DFT results

YTiGe (space group P4/nmm) (on the lattice of YZrGe) was studied in r2SCAN, where its mean NN distance equals 2.896 angstrom and its average distance from the Ti site to its 8 nearest neighbors equals 2.889 angstrom.

Cd2GeSiN4 (space group I-4) (on the lattice of Zn2GeSiN4) was studied in evGW0@r²SCAN, where its calculated Eg (direct) equals 3.841 eV.

Within r2SCAN, Mn2Fe4Al3In3 (space group I4/mmm) (remark: doubtful: two programs disagree under PBEsol) is found to have a lattice parameter a of 3.934 angstrom, a length of lattice vector c of 23.52 angstrom and a mean NN distance of 2.758 angstrom.

C15 V2Ta (space group #227) (-1% [110] uniaxial strain) was studied in HSE06 (remark: without LO-TO splitting), where its maximum zone-center phonon frequency (no LO-TO splitting) equals 323 cm^-1.

CuAsS (space group Pmn21) (on the lattice of NiAsS) was studied in HSE06, where its mean density of states in a window of roughly ±0.2 eV centred on EF equals 0.281 states/eV per atom.

mercury thallium lead chloride (HgTl2PbCl4) (space group #12) (biaxially strained by -2% in the (100) plane) was studied in GW (G0W0 from HSE06), where its calculated band gap equals 3.2 eV.

Within r2SCAN, TiIrPdCu (space group F-43m) is found to have a mean density of states in a window of roughly ±0.2 eV centred on EF of 0.299 states/eV per atom and an average electron speed at the Fermi level of 4.187 10⁵ m/s.

Within GFN1-xTB (tight binding), WSi3C4 (space group #38) (remark: without LO-TO splitting) is found to have a maximum zone-center phonon frequency (no LO-TO splitting) of 746 cm^-1.

Within r²SCAN+rVV10, Ir2LaGeSi (space group #107) is found to have a V/N of 18 Å3/atom.

Within PET-OMAD-S (machine-learned potential), InAl3AsBi3 (space group #160) is found to have a lowest Γ-point phonon frequency excluding acoustic modes (imaginary reported as negative) of 26.37 cm^-1.

Within r2SCAN, sodium cadmium tin sulfide (Na2CdSnS4) (space group #82) (+1.12% shear deformation between [110] and [001]) (remark: without LO-TO splitting) is found to have a maximum zone-center phonon frequency (no LO-TO splitting) of 349 cm^-1.

ordered ZnS0.75Te0.25 (space group #8) was studied in N12, where its V/N equals 21 Å3/atom.

Within PET-OMAD-S (machine-learned potential), Au2SnBi2 (space group P21/m) is found to have a V/N of 26 Å3/atom.

ordered Cd0.6Hg0.4S (space group #160) (uniaxial strain ∥ [0001]: -3%, transverse dimensions constant) was studied in r2SCAN (remark: without LO-TO splitting), where its maximum zone-center phonon frequency (no LO-TO splitting) equals 303 cm^-1.

Within BLYP, hafnium sulfide (HfS) (space group #109) is found to have a lowest Γ-point phonon frequency excluding acoustic modes (imaginary reported as negative) of 111.2 cm^-1.

B2 PdMn (biaxially strained by +1% in the (110) plane) was studied in LDA (remark: not the ground state; doubtful), where its average electron speed at the Fermi level equals 4.335 10⁵ m/s.

AgCu5 intermetallic (space group #123) was studied in BEEF-vdW, where its mean density of states in a window of roughly ±0.2 eV centred on EF equals 0.308 states/eV per atom.

Within LDA, matlockite-type BaFCl is found to have an average ε∞ of 3.028, a long-wavelength refractive index n∞ averaged over polarisation directions of 1.740 and a birefringence (ne − no) of -0.013. Experimentally, it has a refractive index of 1.64 (tetragonal, at 589 nm).

Within PBE0-1/3, BiAsTe3 (space group #11) (remark: doubtful: the k-mesh, or the interpolation on it, may be too coarse) is found to have a calculated band gap of 1.6 eV.

CaZn2S2Te (space group P3m1) was studied in PBEsol, where its hole effective mass (harmonic mean over directions) equals 0.268 m_e, its C11 equals 74.46 GPa, its C12 equals 39.32 GPa, its C13 equals 35.82 GPa and its C33 equals 93.65 GPa.

ordered PbGe0.5Sn0.5 (space group #25) was studied in PBEsol, where its calculated band gap equals 0.0 eV.

Within HSE06, YMn2Ga2 (space group I4/mmm) (remark: not the ground state) is found to have a C44 of 49.19 GPa and a maximum spin magnetic moment on a single atom of 4.293 μ_B.

Ti2CoAl3 (space group R-3m) was studied in r2SCAN, where its lowest Γ-point phonon frequency excluding acoustic modes (imaginary reported as negative) equals 116.7 cm^-1.

Within PET-OMAD-S (machine-learned potential), HgRb2GeSe4 (space group #82) (remark: doubtful: the cell is unstable against strain in DFT) is found to have a C11 of 41.17 GPa, a C12 of 25.39 GPa, a C13 of 14.53 GPa, a C33 of 20.39 GPa and a C44 of 6.84 GPa.

Within PBEsol, indium gallium nitride (In2GaN3) (space group #164) (biaxially strained by +2% in the (0001) plane, cell otherwise fixed) is found to have a strain energy Es of 12.48 meV per atom and an average in-plane stress (tensile positive) of 8.558 GPa.

Sc2RuNi intermetallic (space group #225) was studied in PET-OMat-S (machine-learned potential), where its bulk modulus B equals 123 GPa.

Within PBEsol, TiMnAu4 intermetallic (space group #12) is found to have a bulk modulus B of 160 GPa.

Within r2SCAN, CuBiOS (space group #129) is found to have a calculated Eg (direct) of 0.847 eV. In experiments on it, the band gap is 1.1 eV (tetragonal ZrCuSiAs type, powder, 300 K, UV-Vis diffuse reflectance).

Within r2SCAN, Al3BP3As (space group #25) (biaxially strained by +1.5% in the (001) plane) is found to have a lattice parameter a of 3.766 angstrom, a lattice constant b of 7.634 angstrom, a length of lattice vector c of 5.278 angstrom, a density ρ of 2.841 g/cc, a mean NN distance of 2.221 angstrom and a minimum distance from As to its nearest neighbors of 2.404 angstrom.

Within AFQMC, AgLiB2S4 (space group #82) is found to have a crystal binding energy relative to isolated atoms of 4.242 eV atom⁻¹.

Within PBEsol, W4Cu3 intermetallic (space group #191) (lattice parameters set to Nb4Cu3 values) is found to have a calculated band gap of 0.0 eV.

Within PBEsol, Sn3C3Si2 (space group #156) is found to have an E_f of 0.7 eV atom⁻¹.